Computed values

Compound & Symmetry & Case & experimental value & Functional & Result \\
\hline
Hf1 N1 Ti1 & Cmmm, No. 65 & (010)-oriented surface, 11.2 Å slab & - & DFT (PBEsol) & density of states within about 0.2 eV of the Fermi level 0.829 states/eV per atom \\
rocksalt YBi & Fm-3m, No. 225 & - & band gap 0 eV (metallic, no gap) & r2SCAN+rVV10 & theoretical band gap 0.0 eV \\
N5 Sc4 Y1 & C2/m, No. 12 & (100)-oriented surface, 18.8 Å slab & - & DFT (PBE) & theoretical band gap 0.3 eV \\
H2 Mn1 O2 & C2/m, No. 12 & neutral V$_\text{O}$, supercell size: 30 atoms & - & HSEsol & theoretical widest gap near the Fermi level 3.562 eV; theoretical gap between filled and empty levels 3.562 eV; net spin moment of the cell 0.000 μB; largest spin moment on one atom 4.589 μB \\